First-principles data

aragonite-type SrCO3 was studied in CHGNet 0.3.0 (machine-learned potential), where its cell volume per atom equals 13.5 A^3/atom. Measurements on it find a volume of 12.84 Å³/atom (diffraction).

Within PBEsol, a neutral N monovacancy in rock-salt TiN [Fm-3m] (supercell of 32 atoms) is found to have a density of electronic states g(E) within roughly 0.4 eV on either side of the Fermi level of 0.410 states/eV per atom.

Within PBE, a Zn atom occupying an In lattice site (next to 6 Sb) in InSb [Cmcm] (1/12 substitution) is found to have a lattice parameter a of 6.104 Å, a b lattice parameter of 6.174 Å, a unit cell dimension c of 18.51 Å, an average of the 6 shortest interatomic distances from the doping site of 3.118 Å and a relative variation of the volume per atom of -1.473 %.

Within PET-OMat-S (machine-learned potential), Na3AgI4 [P-43m] is found to have a bulk modulus B of 13 GPa.

The (001) face of ZnSn2O5 [Cmcm] (10.4 Å slab) was studied in PBE, where its computed direct gap E_g,dir equals 0.802 eV.

Within PBEsol, ordered Sc0.5Al0.5N [C2/m] is found to have a ΔH_f of -1.63 eV per atom.

Within PBE, a neutral Sn monovacancy in stannite-type Cu2CdSnSe4 (32-atom simulation cell, with respect to the elemental phases) (remark: doubtful: it includes the strain energy of another functional's geometry) is found to have a ΔE_f of 1.91 eV.

Within rev-vdW-DF2, a nanosheet of ZrPtS2Te2 [Pm] (layer count 1) is found to have a density of electronic states g(E) within roughly 0.2 eV on either side of the Fermi level of 0.331 states/eV per atom.

Within HSE06@PBE, the (11-20) surface of CdMgSSe [R3m] (4.2 Å film) is found to have an electron affinity of 3.41 eV.

The (010) face of orthorhombic WP2 (11.2 Å slab) was studied in PBEsol, where its work function Φ equals 4.93 eV.

The (100) face of ordered CdS0.8Se0.2 [Imm2] (6.2 Å slab) was studied in PBE, where its computed bandgap equals 1.78 eV.

Within PBEsol, a (11-20) film of TaN (about 9 Å thick, with V for the outermost Ta) is found to have a magnetic moment per atom of 0.25 μB/atom.

Within PBEsol, the (0001) face of geikielite (MgTiO3) [R-3] (4.6 Å slab) is found to have an electron affinity of 1.52 eV.

Within PBE+D4, MgCd4Se3Te2 [R3m] is found to have a hole effective mass (harmonic mean over directions) of 0.211 m_0.

The (010) surface of TiNbSi4 [Amm2] (5.3 Å film) was studied in PBE (remark: doubtful: it includes the strain energy of another functional's geometry), where its surface energy per unit area equals 1.95 J m-2.

Bi substituting for Sn in Sn3SiGe5C9 [P31m] (1 in 6) was studied in PBEsol (remark: doubtful: the moment doesn't fit the electron count, so bands are partly filled on this k-mesh), where its computed widest band gap in the vicinity of the Fermi level equals 0.701 eV and its computed energy separation between the highest filled and lowest empty states equals 0.000 eV.

A Ga atom occupying a Si lattice site (site 2 of 4) in Zr2TiPdSi4 [Pm] (Ga doping level: 25%) was studied in RPBE, where its density of electronic states g(E) within roughly 0.4 eV on either side of the Fermi level equals 0.567 states/eV per atom.

Within r²SCAN, the (110) face of TiTaGe2Si2 [F222] (6.3 Å slab) is found to have a density of electronic states g(E) within roughly 0.2 eV on either side of the Fermi level of 0.469 states/eV per atom.

A nanosheet of ordered GeS0.5Se0.5 [P21/m] (3-layer-thick film) was studied in rev-vdW-DF2, where its mean nearest-neighbour distance equals 2.485 Å, its vertical distance between the top and bottom atoms equals 13.39 Å and its average interlayer spacing equals 5.379 Å.

Within PBE, Ta3Ga2 [P4/mbm] is found to have a density of electronic states g(E) within roughly 0.2 eV on either side of the Fermi level of 0.317 states/eV per atom.

The (010) face of YScInN3 [Imm2] (7.0 Å slab) was studied in HSE06, where its computed direct gap E_g,dir equals 2.523 eV.

A nanosheet of ordered W0.5Mo0.5Te2 [Pmma] (2-layer-thick film) was studied in rev-vdW-DF2, where its cleavage energy E_cl equals 0.38 J m-2.

The (10-10) surface of wurtzite InN [P63mc] (12.4 Å film) was studied in RPBE, where its electron affinity equals 4.54 eV. As measured, InN (P63mc) has an electron affinity of 5.8 eV (approximate value).

Within PBEsol, ZrNiGe2 [Pmn21] is found to have a density of electronic states g(E) within roughly 0.2 eV on either side of the Fermi level of 0.392 states/eV per atom.